{"formula": "ZrHfO4", "sg": "I41/a", "xc": "PET-OMAD-S (machine-learned potential)", "bulk modulus B [GPa]": 182}
{"formula": "TiWGe₂", "sg": "P4mm", "xc": "PET-MAD-S 1.6 (machine-learned potential)", "wavenumber of the lowest-lying optical phonon at the Brillouin zone centre (negative if imaginary) [cm-1]": 124.3}
{"formula": "Ca₃PCl₃", "sg": "Pm3̄m", "case": "+3% biaxial strain in (001), no Poisson relaxation", "xc": "GGA-PBEsol", "calculated min. direct gap [eV]": 1.743}
{"formula": "NbRu₂Al", "sg": "P4/mmm", "xc": "GGA-PBEsol", "remark": "without LO-TO splitting", "maximum zone-center phonon frequency (no LO-TO splitting) [cm-1]": 330}
{"formula": "InAl₂P₂As", "sg": "I4̄m2", "case": "at the lattice parameters of InAl₂P₂Sb", "xc": "HSE06@PBE", "calculated min. direct gap [eV]": 1.978}
{"formula": "rutile magnesium fluoride", "xc": "GGA-PBEsol", "wavenumber of the lowest-lying optical phonon at the Brillouin zone centre (negative if imaginary) [cm-1]": 76.03, "average lattice thermal conductivity at 300 K [W/(m K)]": 19.73, "phonon thermal conductivity κph in the plane normal to c at 300 K [W/(m K)]": 16.34, "κL,c(300 K) [W/(m K)]": 26.51, "mean κ_lat of the monoisotopic crystal at T = 300 K [W/(m K)]": 19.99, "experimental value": "thermal conductivity 15 W/(m K) (293 K), thermal conductivity 21 W/(m K) (single crystal, in the basal plane), thermal conductivity 21 W/(m K) (rutile, single crystal, along c, 300 K)"}
{"formula": "NiCuSn", "sg": "I4mm", "case": "at the lattice parameters of NiCuAl", "xc": "revPBE", "density of states within about 0.2 eV of the Fermi energy [states/eV per atom]": 0.323, "average Fermi velocity [10⁵ m/s]": 7.221}
{"formula": "zinc-blende boron arsenide", "case": "under uniaxial strain of +2.4% in the [111] direction", "xc": "GGA-PBEsol", "volume [Å3/atom]": 13.9, "experimental value": "unstrained BAs (F-43m): volume 13.63 Å³/atom (diffraction)"}
{"formula": "molybdenum phosphide", "sg": "P6̄m2", "case": "uniaxially strained by -1.5% along [112̄0], zero transverse strain", "xc": "GGA-PBEsol", "remark": "without LO-TO splitting", "maximum zone-center phonon frequency (no LO-TO splitting) [cm-1]": 423, "experimental value": "unstrained MoP (P-6m2): highest zone-centre phonon 409 cm⁻¹ (single crystal, Raman at room temperature)"}
{"formula": "HfNi₂Si₂", "sg": "I4/mmm", "xc": "DFT-LDA", "heat of formation [eV/atom]": -0.84}
{"formula": "TiW3Al2C2", "sg": "P3m1", "xc": "PET-OMat-S (machine-learned potential)", "remark": "without LO-TO splitting", "maximum zone-center phonon frequency (no LO-TO splitting) [cm-1]": 660}
{"formula": "cristobalite-type BAsO4", "sg": "I-4", "case": "at 3 GPa", "xc": "r2SCAN meta-GGA", "(V − V0)/V0 [%]": -4.931}
{"formula": "α-tungsten carbide", "xc": "GGA-PBE", "wavenumber of the lowest-lying optical phonon at the Brillouin zone centre (negative if imaginary) [cm-1]": 564.6}
{"formula": "rubidium azide", "sg": "P4/mmm", "case": "8 GPa", "xc": "GGA-PBEsol", "electron effective mass m* [m₀]": 0.55}
{"formula": "HfSiC₂", "sg": "R3m", "case": "(0001)-plane biaxial strain: +1.2%", "xc": "r2SCAN meta-GGA", "volume [Å3/atom]": 13.3}
{"formula": "barium trisulfide", "sg": "P4̄2₁m", "xc": "HSE06@PBE", "calculated min. direct gap [eV]": 2.400, "experimental value": "BaS3 (P-421m): optical gap 2.6 eV (give or take 0.1, at room temperature, from a Tauc plot of transmittance, on a polycrystalline film)"}
{"formula": "ScNi", "sg": "Pm3̄m", "case": "8 GPa", "xc": "GGA-PBEsol", "bulk modulus B [GPa]": 150}
{"formula": "PtCuAl", "sg": "Imm2", "case": "on the lattice of NiCuAl", "xc": "r2SCAN meta-GGA", "density of states within about 0.2 eV of the Fermi energy [states/eV per atom]": 0.234, "average Fermi velocity [10⁵ m/s]": 10.03}
{"formula": "B₃N₂As", "sg": "I4̄m2", "xc": "DFT-LDA", "electron effective mass m* [m₀]": 0.29}
{"formula": "RhPtAgAl₃", "sg": "P4mm", "case": "at the lattice parameters of RhPtNiAl₃", "xc": "GGA-PBEsol", "ρλ product along [001] [10⁻¹⁶ Ω m²]": 16.43}
{"formula": "TaNb₂B₆", "sg": "R3̄m", "xc": "GGA-PBEsol", "bulk modulus B [GPa]": 309}
{"formula": "zinc silicon nitride", "sg": "P3m1", "case": "(0001)-plane biaxial strain: +1%", "xc": "PET-OMat-S (machine-learned potential)", "volume [Å3/atom]": 10.9}
{"formula": "Li₂AuSn", "sg": "F4̄3m", "xc": "PET-OMAD-S (machine-learned potential)", "volume [Å3/atom]": 16.6, "experimental value": "volume 16.68 Å³/atom (diffraction)"}
{"formula": "rock-salt potassium bromide", "sg": "Fm3̄m", "case": "1.5 GPa", "xc": "GGA-PBE", "volume [Å3/atom]": 34.4, "experimental value": "KBr (Fm-3m) at ambient pressure: volume 35.94 Å³/atom (diffraction)"}